Simulation summary

[MS0] rhombohedral Al₃InPSb₃ [R3m, rhombohedral]: cell volume per atom = 28.7 Å³/atom
[MEAM (force field)] 3C-SiC [F4̄3m, cubic], biaxially strained by +3% in the (111) plane: cell volume per atom = 10.8 Å³/atom; vs experimental value: unstrained SiC (F-43m): volume = 10.35 Å³/atom (diffraction)
[HSE06] cubic ZnSr₃O [Pm3̄m, cubic]: cell volume per atom = 28.0 Å³/atom
[HSE06] TlInMo2O8 [P-3m1]: cell volume per atom = 19.1 Å³/atom